DFT results

RbSb2Zn2 [I4/mmm, #139] was studied in r²SCAN, where its formation energy per atom equals -0.34 eV/atom.

Within r²SCAN, Fe5Ga3Ge2 (201) [C2/m, #12] is found to have a workfunction of 4.26 eV.

C3Ta2Zr [P-3m1, #164] was studied in r²SCAN, where its calculated energy band gap equals 0.00 eV.

YNi4As2 [P42/mnm] was studied in r²SCAN, where its cell volume per atom equals 13.9 Å³ per atom.

Within r²SCAN, Cu3LiS3 [R3m, #160] is found to have a density of 3.83 g/cm³, an energy above the convex hull of competing phases of 82 meV atom⁻¹, an E_coh per atom of 3.62 eV/atom and a D(E_F) of 0.66 per eV per atom.

I6LiMn2 [P-31m, #162] was studied in HSE06, where its calculated energy band gap equals 0.00 eV.

ScRhGe [P-62m] was studied in r²SCAN, where its density equals 7.44 g/cm³, its energy above the convex hull of competing phases equals -64 meV atom⁻¹, its E_coh per atom equals 5.50 eV/atom and its D(E_F) equals 0.34 per eV per atom.

O6Sr2TeZn [C2/m, #12] was studied in r²SCAN, where its net spin moment equals 0.00 μB per atom.

When Cu2O5S2Sc2Sr3 (I4/mmm) is measured, the volume is 15.42 Å³/atom (diffraction). Within PBE0, Cu2O5S2Sc2Sr3 [I4/mmm, #139] is found to have a cell volume per atom of 15.4 Å³ per atom.

rosiaite (lead metaantimonate) was studied in r²SCAN, where its formation energy per atom equals -1.54 eV/atom.

Within r²SCAN, interstitial Be in Ti3Nb2B6 [Cmmm] (remark: with one B atom pushed out of its site) is found to have a partial atomic volume of a single added Be atom of 11.8 Å^3.

A neutral aluminum vacancy in AlGaSb2 [R3m, #160] (Al-rich) was studied in r²SCAN, where its defect formation energy equals 2.84 eV.